Calculated properties

compound	space group	system	functional	remark	calculated energy gap [eV]	measured
MgHgSi2P4	I-4	-	DFT-HSE06	-	2.17	-
Sr4SbPBr2	P21/m	-	HSEsol	-	1.47	-
CaCu3O4	Pm-3n	-	LAK	-	0.00	-
C4H8N10O8	No. 2	at 1 GPa	DD-RSH-CAM	-	5.41	-
RbKHfCl6	I-4	-	RS-DDH+SOC	-	7.13	-
C10H7F2N3O	No. 2	at 0.5 GPa	r2SCAN+rVV10	-	3.34	-
Fe7Mo6	No. 166	-	DFT-HSE06	-	0.00	-
AlMo5	No. 65	+1.5% biaxial strain parallel to (010), zero out-of-plane strain	HSEsol	-	0.00	-
InAl5P3Sb3	No. 156	biaxially strained by +1.6% in the (0001) plane	DFT-r2SCAN	doubtful: the gap is so narrow that the bands may be crossed or inverted	0.06	-
Pt3Zn4	No. 166	-	DFT (LDA)	-	0.00	-
zincblende MgTe	-	-3% strain applied along the [111] axis	revPBE0	-	3.92	unstrained MgTe (F-43m): band gap = 3.67 eV (2 K)
La3Ni2Ge2	No. 71	-	HSE03+SOC	-	0.00	-
alpha-B	-	+1.6% [11-20] uniaxial strain, lateral dimensions fixed	HSE03	-	1.98	unstrained B (β, R-3m): band gap = 1.5 eV (300 K)
NaBeSb	No. 129	keeping the NaBeAs lattice	DFT-HSE06	-	0.82	-
LiAuCl2	No. 166	-	DFT-HSE06	-	4.24	-
Cu2ZnSiS4	No. 31	-	DFT-HSE06	-	2.71	optical gap = 3.25 eV (orthorhombic wurtz-stannite, optical band edge)